Simulation summary

Formula, Space group, Case, experiment, Theory, Remark, Result
barium calcium rhodium germanide BaCaRh2Ge2, P4mm, "As substituting for Ge (As_Ge) (site 2 of 2), 1 in 8", -, AM05, "doubtful: the average over energy may be far from the value at the Fermi level itself, and can even change the other way", density of states within about 0.4 eV of the Fermi level 0.529 states/eV per atom
Ti-Ru-Co-Cu compound Ti5Ru3CoCu3, P4mm, -, -, DFT-PBEsol, -, density of states within about 0.4 eV of the Fermi level 0.927 states/eV per atom; spin polarisation near the Fermi level -7.28 %; largest spin moment on one atom 0.541 μB
Ti-Cu-Zn compound TiCu3Zn4, P4/mmm, "Au substituting for Cu (Au_Cu) (site 2 of 3), 1 in 12", -, DFT-PBEsol, -, density of states within about 0.4 eV of the Fermi level 0.487 states/eV per atom
Ti-Ir-Pd compound Ti3Ir2Pd, P4/mmm, "neutral Pd-on-Ir antisite (Pd_Ir), 24-atom cell", -, DFT-HSE06, -, density of states within about 0.4 eV of the Fermi level 0.749 states/eV per atom
barium magnesium aluminum germanide Ba2Mg3AlGe4, P-4m2, -, -, DFT-HSE06, -, density of states within about 0.4 eV of the Fermi level 0.162 states/eV per atom
SnGe11, R3, -, -, r²SCAN+SOC, -, density of states within about 0.4 eV of the Fermi level 0.040 states/eV per atom
infinite-layer barium cuprate, -, -, -, HSE03, -, density of states within about 0.4 eV of the Fermi level 0.154 states/eV per atom
γ′-trinickel aluminide, Pm-3m, -, "ordered moment = 0.075 μB (cubic Cu3Au type (L1_2), for Ni, magnetisation)", optB88-vdW, -, density of states within about 0.4 eV of the Fermi level 0.928 states/eV per atom; spin polarisation near the Fermi level -23.50 %; largest spin moment on one atom 0.243 μB
Sc-Ir-Cu compound Sc2IrCu, Fm-3m, "neutral Sc-on-Ir antisite (Sc_Ir), 32-atom cell", -, vdW-DF3-opt2, -, density of states within about 0.4 eV of the Fermi level 0.662 states/eV per atom
Ba2AuSi, R3m, "neutral Si-on-Au antisite, 28-atom cell", -, DFT-PBEsol, -, density of states within about 0.4 eV of the Fermi level 0.750 states/eV per atom
yttrium platinum aluminum germanide Y2Pt3AlGe4, P-4m2, "Pb substituting for Ge (Pb_Ge) (site 3 of 3), 1 in 16", -, DFT-r2SCAN, -, density of states within about 0.4 eV of the Fermi level 0.273 states/eV per atom
Mg-Zr-Pt compound Mg2ZrPt3, P4/mmm, "Hf substituting for Zr (Hf_Zr), 1 in 4", -, DFT-PBEsol, -, density of states within about 0.4 eV of the Fermi level 0.502 states/eV per atom
Ru-Rh compound RuRh4, C2/m, "neutral Rh vacancy (V_Rh), 30-atom cell", -, vdW-DF-C09, -, density of states within about 0.4 eV of the Fermi level 1.263 states/eV per atom
Fe2CoPt3Ni2, Pmmm, "neutral Co-on-Pt antisite (next to 4 Fe, 4 Ni and 4 Pt), 32-atom cell", -, MS-B86bl, -, density of states within about 0.4 eV of the Fermi level 0.520 states/eV per atom; spin polarisation near the Fermi level -36.13 %; net spin moment of the cell 45.19 μB; largest spin moment on one atom 3.219 μB
cobalt aluminide (CoAl), P3m1, "Cu substituting for Co (Cu_Co) (site 2 of 4), 25% Cu", -, MS-PBEl, -, density of states within about 0.4 eV of the Fermi level 0.511 states/eV per atom; spin polarisation near the Fermi level -20.14 %; net spin moment of the cell 3.438 μB; largest spin moment on one atom 1.452 μB
Cu2GeS3, Imm2, "Bi substituting for Ge, 1 in 5", -, DFT-PBEsol, -, density of states within about 0.4 eV of the Fermi level 0.279 states/eV per atom